## monoclinic Zr2SnS6 in C2/m
optB88-vdW results
mean electron mass: 0.65 electron masses

## cubic La4C3 in I-43d
HSE06 results
calculated band gap: 0.75 eV

## monoclinic ordered Sr1.5Ca0.5SnO4 in Pm
r²SCAN+D3(BJ)-ATM results
static permittivity: 11.6

## orthorhombic In4Ga2P3Sb3 in Pmm2
HISS results
volume: 27.5 Å³ per atom

## 8H-SiC in P6_3mc, biaxial ε_∥ = -0.5%, (0001) plane
PBEsol results
remark: without LO-TO splitting
top optical phonon: 946 cm⁻¹
experiment: unstrained SiC (3-layer polytype, F-43m): highest zone-centre phonon = 795 cm⁻¹ (Raman)

## LaCoBN in P4/nmm
PBEsol results
volume: 12.4 Å³ per atom

## hexagonal close-packed Re
PET-OMAD-S (machine-learned potential) results
volume: 14.6 Å³ per atom
experiment: volume = 14.71 Å³/atom (diffraction)

## Hf2ZnC in P63/mmc
PET-OMat-S (machine-learned potential) results
elastic constant C44: 50.62 GPa
Poisson's ratio (Hill average): 0.258
longitudinal speed of sound in a polycrystal: 4.425 km/s
transverse speed of sound in a polycrystal: 2.526 km/s
elastic Debye temperature: 327.9 K

## tetragonal LuScV2O8 in I-4
r2SCAN results
remark: without LO-TO splitting
top optical phonon: 840 cm⁻¹

## rhombohedral ZnSnF6 in R-3, biaxial ε_∥ = +1.5%, (0001) plane
r2SCAN results
strain normal to the (0001) plane: -0.861 %

## tetragonal BaTiN2 in P4/nmm
LDA results
remark: doubtful
mean electron mass: 0.20 electron masses

## trigonal Ti6Al2O in P-3m1, in the unit cell of Ti6In2O
HSE06 results
lowest optical phonon at the zone centre (negative if imaginary): 126.0 cm⁻¹

## Li4Co in I4/m
PBEsol results
density of states within about 0.2 eV of the Fermi level: 0.624 states/eV per atom
spin polarisation near the Fermi level: -42.41 %
elastic constant C11: 49.50 GPa
elastic constant C12: 0.92 GPa
elastic constant C13: 12.11 GPa
elastic constant C33: 59.82 GPa

## trigonal HfSn2S6 in P-3m1, in the unit cell of HfSn2Se6
r²SCAN+D3(BJ) results
calculated band gap: 1.51 eV

## orthorhombic SrAgZn2Ga in Imm2
SOGGA11 results
volume: 23.2 Å³ per atom

## monoclinic MgZn2PBr3 in Pm
r2SCAN results
energy of formation: -1.05 eV per atom